Calculated properties

PBE run on rock-salt MgS (Fm-3m) finished: bulk modulus B = 74 GPa [measured: bulk modulus 78.9 GPa (powder, high-pressure equation of state)]
HSE06@PBE run on beta-silicon carbide, at 10 gigapascals finished: calculated band gap = 2.26 eV [measured: SiC (β, sphalerite, F-43m) at ambient pressure: band gap 2.3 eV (298 K)]
PET-OMat-S+D3(BJ) (machine-learned potential) run on hexagonal AgAlO2 (silver aluminate) (#194) finished: V/N = 11.1 Å³/atom [measured: volume 11.09 Å³/atom (diffraction)]
PBE run on B1 cadmium oxide finished: bulk modulus B = 127 GPa [measured: bulk modulus 150 GPa (powder, high-pressure X-ray diffraction)]
r2SCAN+D3(BJ) run on tetragonal ordered Ba0.5Sr0.5 (#123) finished: calculated band gap = 0.00 eV
PBEsol+U run on layered LCO, under biaxial strain of -3% in the (10-10) plane finished: V/N = 7.5 Å³/atom [measured: unstrained LiCoO2 (R-3m): volume 8.06 Å³/atom (diffraction)]
r2SCAN run on vacancy-ordered double perovskite Cs2SnCl6 (Fm-3m) finished: calculated band gap = 3.20 eV [measured: optical gap 4.4 eV (cubic vacancy-ordered perovskite, powder, optical absorption)]
PET-MAD-S 1.6 (machine-learned potential) run on ScYAl2N4 (R3m) finished: elastic stiffness constant C44 = 144.5 GPa, Poisson's ratio (Hill) = 0.220, polycrystalline P-wave velocity = 8.981 km s⁻¹, polycrystalline transverse sound velocity = 5.383 km s⁻¹, Debye temperature from elastic wave velocities = 808.0 K